Calculated properties

Crystal	Space group	Method	Remark	ΔHf [eV atom⁻¹]	measured
ZnBa2F6	P-3m1	r²SCAN	-	-3.67	-
NbTiCN	P4mm	PBEsol	-	-1.19	-
In2Ag	P4/nmm	PBEsol	-	0.00	-
LaSi4Ge	Cm	PET-OMAD-S (machine-learned potential)	-	-0.25	-
IrAl3	P2/c	LDA	doubtful: it includes the strain energy of another functional's geometry	-0.48	-
SnFeRuZr	F-43m	MACE-MPA-0 (machine-learned potential)	-	-0.37	-
Li3PO4	I-42m	SevenNet-0 (machine-learned potential)	-	-2.42	Li3PO4 (Pmn21): formation enthalpy = -2096 kJ/mol (powder, 298.15 K, evaluated thermochemical data)
NiAs-type MgSe	P63/mmc	PET-OMat-S (machine-learned potential)	-	-1.22	MgSe (phase not stated): formation enthalpy = -272.9 kJ/mol
Sr2TiPtO6	I4/m	LDA	-	-2.75	-
AlFe4VSi2	R-3m	PET-OMat-S (machine-learned potential)	-	-0.54	-
ZnRh2Ta	P4/mmm	r²SCAN	-	-0.54	-
PbHf2C MAX phase	-	r²SCAN	-	-0.75	-
Li2MgBr2Cl2	Cmmm	BLYP	doubtful: it includes the strain energy of another functional's geometry	-1.78	-
CrLi2OCl5	Cm	vdW-DF-cx	doubtful: it includes the strain energy of another functional's geometry	-1.56	-
La2SSeH2	P-3m1	MACE-MPA-0+D3(BJ) (machine-learned potential)	-	-1.71	-
ZnAu2Ni	Fm-3m	optB88-vdW	-	-0.11	-
Ta2NbWC2	P3m1	PBEsol	-	-0.50	-
NbRhIr2	P4/mmm	LDA	-	-0.60	-
HgCd4SeTe4	I-4m2	SOGGA	-	-0.32	-
ZnCd2MgTe4	Pmm2	LDA	doubtful: it includes the strain energy of another functional's geometry	-0.46	-
WRu5N3	P3m1	HSE06	-	0.47	-
SnMgAs2	Pna21	PBEsol	-	-0.27	-
PbGe3O8	R-3	HSE06	-	-1.27	-
Sn3Mn4Y2Si	Amm2	SevenNet-l3i5 (machine-learned potential)	not the ground state	-0.32	-